DFT results

According to DSH, Pb substituting for In (site 2 of 2) in Zn3In2Se6 (R3) (1 in 6) has a computed widest gap near the Fermi level of 0.713 eV, a net spin moment of the cell of 1 μB and a largest spin moment on one atom of 0.143 μB.

According to PBEsol, Sr2CaMoO6 (P2_1/c) has a computed widest gap near the Fermi level of 2.428 eV and a computed gap between filled and empty levels of 2.428 eV. In experiments on it, the optical gap is 2.7 eV (at room temperature, from the onset of optical absorption).

According to HSE06, substitutional Mn on the Al site in B1 aluminum nitride (1 out of 16) (remark: doubtful) has a computed widest gap near the Fermi level of 1.595 eV. When undoped AlN (wurtzite, P63mc) is measured, the band gap is 6.2 eV (300 K, direct).

According to PBE0-1/3+SOC, Cd8Se5Te3 (Pm) has a computed widest gap near the Fermi level of 2.120 eV and a computed gap between filled and empty levels of 2.120 eV.

At the optB88-vdW level, substitutional Te on the Ga site in gallium(II) sulfide (R-3m) (1 out of 14) shows a computed widest gap near the Fermi level of 0.462 eV and a computed gap between filled and empty levels of 0.000 eV. Experimentally, GaS (3-layer polytype, R-3m) has a band gap of 2.55 eV (film, room-temperature photoluminescence).

At the HSE06 level, substitutional Y on the Sr site in SrCaZnP2 (Cmc2_1) (1 out of 6) shows a computed widest gap near the Fermi level of 1.373 eV and a computed gap between filled and empty levels of 0.000 eV.

According to r2SCAN+SOC, Y3Sc2Al2N7 (R-3m) has a computed widest gap near the Fermi level of 0.543 eV and a computed gap between filled and empty levels of 0.543 eV.

At the HSE06 level, neutral antisite Se on the S sublattice in SnSSe (C2) (36 atoms/cell) shows a computed widest gap near the Fermi level of 2.309 eV and a computed gap between filled and empty levels of 2.309 eV. In the lab, SnSSe (alloy, P-3m1) shows a band gap of 1.59 eV (nanostructure, diffuse reflectance).

At the r2SCANh level, neutral antisite As on the P sublattice in Ca2MgPAs (Cmc2_1) (30 atoms/cell) shows a computed widest gap near the Fermi level of 2.182 eV and a computed gap between filled and empty levels of 2.182 eV.

According to PBEsol, S substituting for F (2-fold site) in Zn2SiF8 (C2/m) (1 in 24) has a computed widest gap near the Fermi level of 2.489 eV and a computed gap between filled and empty levels of 1.130 eV.

At the HSE06 level, tetragonal zircon BVO shows a computed widest gap near the Fermi level of 3.870 eV and a computed gap between filled and empty levels of 3.870 eV.

According to DD-RSH-CAM, substitutional Cu on the Mg site (next to 4 Se) in Mg2Zn3SSe4 (Imm2) (1 out of 10) (remark: doubtful) has a computed widest gap near the Fermi level of 3.399 eV.

At the HISS level, neutral interstitial F in Sc2InF7 (Cmmm) (30 atoms/cell) (remark: doubtful) shows a computed widest gap near the Fermi level of 2.768 eV.

According to MS1, Sn substituting for Si (6-fold site) in HfGe2Si3N8 (C2/m) (1 in 6) has a computed widest gap near the Fermi level of 1.637 eV and a computed gap between filled and empty levels of 1.637 eV.

At the HSE06 level, substitutional Mn on the Cr site in RbCdCrCl6 (P312) (1 out of 6) shows a computed widest gap near the Fermi level of 2.071 eV, a computed gap between filled and empty levels of 2.071 eV, a net spin moment of the cell of 19 μB and a largest spin moment on one atom of 3.858 μB.

At the HSE06 level, a neutral N vacancy (site 5 of 5) in In4AlN5 (Cm) (30 atoms/cell) shows a computed widest gap near the Fermi level of 1.971 eV and a computed gap between filled and empty levels of 0.000 eV.

According to HSE06, a neutral Ca vacancy in LiCaCl3 (R3c) (40-atom cell) has a computed widest gap near the Fermi level of 6.609 eV, a computed gap between filled and empty levels of 0.023 eV, a net spin moment of the cell of 2 μB and a largest spin moment on one atom of 0.313 μB.

According to HSE06, substitutional Y on the Ra site in RaAl2Te4 (I422) (1 out of 4) has a computed widest gap near the Fermi level of 1.718 eV and a computed gap between filled and empty levels of 0.000 eV.

According to optPBE-vdW, substitutional Bi on the Cd site in CdPdPt2O6 (Cmmm) (1 out of 4) has a computed widest gap near the Fermi level of 0.402 eV and a computed gap between filled and empty levels of 0.000 eV.

According to LDA, substitutional S on the Se site (3-fold site) in a sheet of arsenic selenide (1 out of 27) has a computed widest gap near the Fermi level of 0.619 eV and a computed gap between filled and empty levels of 0.619 eV.

According to r2SCAN+rVV10, Te substituting for Se (site 5 of 5) in Sn4Ge4SSe7 (Pm) (1 in 14) has a computed widest gap near the Fermi level of 0.887 eV and a computed gap between filled and empty levels of 0.887 eV.

According to HSE06, YAlCO (R-3m) has a computed widest gap near the Fermi level of 1.291 eV and a computed gap between filled and empty levels of 1.291 eV.

According to LDA, substitutional Pb on the Na site (8-fold site) in Na2PtSe2 (Cmc2_1) (1 out of 12) has a computed widest gap near the Fermi level of 0.784 eV and a computed gap between filled and empty levels of 0.000 eV.

According to DD-r2SCANH, substitutional Ge on the Sn site (site 5 of 5) in Sn5S9Se (P3m1) (1 out of 15) has a computed widest gap near the Fermi level of 1.577 eV and a computed gap between filled and empty levels of 1.577 eV.

At the TASK level, a neutral Na-on-K antisite in KNa2PO3S (Cm) (32-atom cell) shows a computed widest gap near the Fermi level of 6.616 eV and a computed gap between filled and empty levels of 6.616 eV.

According to HSE06, substitutional Ag on the Cd site (site 3 of 5) in Cd5ZnS5Te (P3m1) (1 out of 20) has a computed widest gap near the Fermi level of 1.190 eV and a computed gap between filled and empty levels of 0.000 eV.

According to HSE06, substitutional Lu on the La site in delafossite LaCuO2 (R-3m) (1 out of 8) has a computed widest gap near the Fermi level of 3.820 eV and a computed gap between filled and empty levels of 3.820 eV.

At the PBEsol level, Rb2PtBr2I4 (I4/mmm) shows a computed widest gap near the Fermi level of 0.228 eV and a computed gap between filled and empty levels of 0.228 eV.

At the HSE06 level, Ca2SnS4 (Ama2) shows a computed widest gap near the Fermi level of 3.604 eV and a computed gap between filled and empty levels of 3.604 eV. In the lab, Ca2SnS4 (orthorhombic) shows a band gap of 2.32 eV.

At the MVS level, Gd substituting for In in chalcopyrite CuInS2 (I-42d) (1 in 8) shows a computed widest gap near the Fermi level of 0.970 eV and a computed gap between filled and empty levels of 0.970 eV. Measurements on undoped CuInS2 (I-42d) find a band gap of 1.53 eV (bulk).

According to LDA, an ultrathin sheet of RhGaSe3 has a computed widest gap near the Fermi level of 0.682 eV and a computed gap between filled and empty levels of 0.682 eV.

According to GW (G₀W₀@r2SCAN), Ge substituting for C (next to 4 Si) in TiSi4C5 (Imm2) (1 in 25) has a computed widest gap near the Fermi level of 1.374 eV and a computed gap between filled and empty levels of 1.374 eV.